Simulation summary

RbAg3I6 (Cmmm) by HSE06 (remark: doubtful: it includes the strain energy of another functional's geometry) -> formation enthalpy -0.52 eV/atom
Rb2GeSb2 (Ibam), fixed Rb2SnSb2 cell by r2SCAN -> ΘD (elastic) 130.2 K
TiWPt2Si2 (P2_1/m) by PBEsol -> near-Fermi-level density of states (DOS, window half-width ≈ 0.4 eV) 0.615 states/eV per atom
C4H6Cl10Si4 (P-1), under 4 GPa by DD-RSH-CAM -> calculated smallest valence-to-conduction band gap at the same k-point 8.013 eV
LiRuSe3 (R-3) by SevenNet-l3i5 (machine-learned potential) -> minimum optical phonon frequency ω_min at the Γ point (imaginary modes negative) 51.46 cm^-1
FrTlMnF5 (Pmmm) by HSE06 -> net magnetic moment μ 0.00 Bohr magnetons per atom
Sr2Ni2SnSi3 (Cm) by MACE-MPA-0 (machine-learned potential) -> average volume per atom 20.1 Å³/atom
Ga2F3 (C2/m) by PET-MAD-S 1.6 (machine-learned potential) -> formation enthalpy -2.14 eV/atom
In2SnS (I-42d), +1.5% biaxial strain in the (001) plane by GAM -> ΔE vs. the undeformed cell 1.832 meV per atom, average in-plane normal stress (+ tensile, − compressive) 0.576 GPa
Sr3Al3Si2VO14 (P321) by DD-r2SCANH -> calculated smallest valence-to-conduction band gap at the same k-point 4.726 eV
MnBO3 (R-3c) by HSE06 -> calculated VBM–CBM gap 0.00 eV
Al2B6N5P3 (P3m1), +1% [1-100] uniaxial strain by TM -> median of the optical transition energies 7.116 eV
B7P3As2Sb2 (R3m) by ωB97X (remark: doubtful: the k-mesh, or the interpolation on it, may be too coarse) -> calculated smallest valence-to-conduction band gap at the same k-point 10.89 eV
silver tricyanomethanide (Ima2) by r2SCAN+D3(BJ) -> unit-cell parameter a 7.844 Å, b 9.505 Å, c 6.384 Å, density ρ 2.762 g/cm^3, ⟨dNN⟩ 1.312 Å; vs experiment: a = 8.064, b = 9.777, c = 6.279 Å (single crystal, 100 K, single-crystal X-ray diffraction, on the paper's own axes)
Ti12CO3N2 (Cmm2) by HSE03 -> near-Fermi-level density of states (DOS, window half-width ≈ 0.4 eV) 0.423 states/eV per atom
GaAl4As4Sb (Imm2), (001)-plane biaxial strain: +0.75% by MACE-MPA-0 (machine-learned potential) -> ΔE vs. the undeformed cell 0.700 meV per atom, average in-plane normal stress (+ tensile, − compressive) 0.601 GPa
PbNi2Cl6 (P-31m) by TASK -> net magnetic moment μ 0.44 Bohr magnetons per atom
Zr3TaSe8 (R-3m) by LDA (remark: doubtful: it includes the strain energy of another functional's geometry) -> formation enthalpy -1.15 eV/atom
černýite (copper cadmium tin sulfide), +0.5% [100] uniaxial strain by MACE-MPA-0+D3(BJ) (machine-learned potential) -> average volume per atom 20.8 Å³/atom
Rh3PO7 (R3m) by SevenNet-0 (machine-learned potential) -> G_VRH 27.65 GPa, E_VRH 78.30 GPa, C11 165.0 GPa, C12 128.0 GPa, C13 156.4 GPa, C33 269.2 GPa
α-oxygen, +1% [010] uniaxial strain by HSE06+D3 (remark: doubtful: a reported test of magnetic order or of stability may not show what is said of it) -> net magnetic moment μ 1.00 Bohr magnetons per atom
SrPb2As2 (P-3m1) by EV93 -> calculated smallest valence-to-conduction band gap at the same k-point 0.747 eV
Ca8Te3SeH8 (C2/m) by HSE06 -> calculated smallest valence-to-conduction band gap at the same k-point 2.015 eV
Pb4CdS5 (I4/mmm) by r2SCAN -> electron effective mass m* 0.26 mₑ